Computed values

Task: estimate the AM05 result for AlScLa2O6 [P-6m2, hexagonal].
Answer: volume 14.3 Å³ per atom

Task: estimate the RPBE result for Pb2SbNbO6 [Amm2, orthorhombic] ((010) plane strained biaxially by +1%).
Answer: calculated band gap 1.85 eV

Task: estimate the r2SCAN meta-GGA result for ordered Sc0.75Al0.25N [P-43m, cubic] (+0.75% [110] uniaxial strain).
Answer: hole mass (harmonic mean over directions) 1.960 m_e, energy relative to the unstrained cell 0.324 meV/atom and uniaxial stress, positive in tension 1.084 GPa

Q: What does LDA (VWN) give for NbFeS4 [P-6m2, hexagonal] (spin-paired calculation) (remark: doubtful: it includes the strain energy of another functional's geometry)?
A: The energy relative to the ferromagnetic start is 10.32 meV per Fe atom.

Task: estimate the r2SCAN meta-GGA result for Zn5Hg2SeTe6 [Imm2] (on the lattice of Cd5Hg2SeTe6).
Answer: calculated band gap 0.34 eV

Q: What does PET-OMat-S (machine-learned potential) give for Mn2K3Cl7 [I4/mmm, tetragonal]?
A: The volume is 27.5 Å³ per atom.

Task: estimate the DFT (PBE) result for PtCo2RuSi8 [R3m, rhombohedral] ((0001) plane strained biaxially by -1%).
Answer: density of states within about 0.4 eV of the Fermi level 0.344 states/eV per atom, energy relative to the unstrained cell 1.676 meV/atom and mean in-plane stress, positive in tension -2.000 GPa

Q: What does HSE06@PBE give for a two-dimensional crystal of MoSSe (uniaxial strain ε_yy = -0.8%, y in-plane and ⊥ shortest lattice vector) (remark: doubtful)?
A: The ionization potential is 6.10 eV.

Task: estimate the PET-OMat-S+D3(BJ) (machine-learned potential) result for SnHfS3Se [P3m1, trigonal].
Answer: volume 23.0 Å³ per atom

Q: What does DFT (PBEsol) give for BiAg2Au [P-6m2, hexagonal]?
A: The density of states within about 0.2 eV of the Fermi level is 0.324 states/eV per atom, the Drude plasma energy (mean over directions) is 7.141 eV, the Drude plasma energy (in the basal plane) is 7.404 eV, the Drude plasma energy (along c) is 6.583 eV, the resistivity times mean free path, ρλ (mean over directions) is 11.08 10⁻¹⁶ Ω m² and the resistivity times mean free path, ρλ (in the basal plane) is 10.49 10⁻¹⁶ Ω m².

Task: estimate the DFT (PBEsol) result for ZrTiNb4N6 [C2].
Answer: volume 10.5 Å³ per atom

In experiments on YCrO3 (Pnma), the ordered moment is 2.45 μB (for Cr, at 12 K, by neutron diffraction, on a powder).
Task: estimate the WC+U result for YCrO3 [R-3c] (-1.5% biaxial strain in the (0001) plane).
Answer: largest spin moment on one atom 2.606 μB